Computed values

HfSiC2 [Cm, No. 8], under +2.25% shear between [010] and [100] / PBEsol (remark: doubtful: the k-points may have missed a band edge, or a crossing of bands) / mean electron mass: 0.55 electron masses
Ru2Cu [P4/mmm, No. 123], cell parameters taken from Al2Cu / LDA (VWN) / density of states within about 0.2 eV of the Fermi level: 1.724 states/eV per atom / mean Fermi velocity: 3.331 10⁵ m/s / largest spin moment on one atom: 0.000 μB
Al4AsPTe3 [P-6m2, No. 187] / HSE06 / calculated band gap: 0.00 eV
rock-salt ScP / r2SCAN / energy of formation: -1.70 eV per atom [experiment: formation enthalpy = -343 kJ/mol, or -1.78 eV/atom (298 K, Knudsen effusion at 1767-2209 K)]
Cu2SSe [P3m1, No. 156], (0001) in-plane biaxial strain of +0.75% / LDA / volume: 17.4 Å³ per atom
Al2O3 [R-3, No. 148], (0001) in-plane biaxial strain of -0.8% / PBEsol / energy relative to the unstrained cell: 2.158 meV/atom / mean in-plane stress, positive in tension: -4.523 GPa
SrPbPI [Pmm2, No. 25] / rev-vdW-DF2 / lowest optical phonon at the zone centre (negative if imaginary): -27.62 cm⁻¹
Ga2Al2P3As [Amm2] / PBE / static permittivity: 12.2
YSc2InN4 [Pmm2, No. 25] / PBEsol / volume: 12.4 Å³ per atom
Fe3PtPd4Ni4 [Pmm2, No. 25] / EAM (force field) (remark: without LO-TO splitting) / top optical phonon: 282 cm⁻¹
Os2CdZn4Ga [R-3m, No. 166] / PBEsol (remark: doubtful: it includes the strain energy of another functional's geometry) / energy of formation: 0.33 eV per atom
RuCu2Co2 [I4/mmm, No. 139], cell parameters taken from RuRh2Co2 / PBEsol / calculated band gap: 0.00 eV
CdZn2O3 [P3m1] / r2SCAN / volume: 13.2 Å³ per atom
ZrAs2 [Pnma], +4.5% biaxial strain in the (100) plane, other dimensions held / PBE / calculated band gap: 0.00 eV
Pt3Al4 [C2/m, No. 12] / revPBE / density of states within about 0.2 eV of the Fermi level: 0.369 states/eV per atom
Pb4Zn4S3Te5 [P3m1, No. 156] / MACE-MPA-0 (machine-learned potential) / energy of formation: -0.39 eV per atom
Al4PAs2Sb [R3m] / SevenNet-l3i5 (machine-learned potential) / energy of formation: -0.42 eV per atom
CuCd4As3 [P-6m2, No. 187], pressurized to 2 GPa / PET-OMat-S (machine-learned potential) / volume: 21.9 Å³ per atom
Mg3BiH3 [Pm-3m, No. 221] / PBEsol / density: 3.206 g/cm³ / mean distance to the nearest neighbour: 2.642 Å / lattice constant a: 5.285 Å / mean distance from the Bi site to its 6 nearest neighbours: 2.642 Å
MoTi3Nb2N6 [P4/mmm, No. 123], cell parameters taken from HfTi3Nb2N6 / r2SCAN / density of states within about 0.4 eV of the Fermi level: 0.522 states/eV per atom
Sn7C [Cm] / PBEsol / volume: 28.6 Å³ per atom
Cd7HgS8 [Cm, No. 8], (010) in-plane biaxial strain of -1% / CHGNet 0.3.0+D3(BJ) (machine-learned potential) / volume: 25.3 Å³ per atom
MgCdTe2 [P4/mmm, No. 123] / PBE / volume: 27.9 Å³ per atom
NaAuSe [P63/mmc, No. 194] / PET-MAD-S 1.6 (machine-learned potential) (remark: without LO-TO splitting) / top optical phonon: 162 cm⁻¹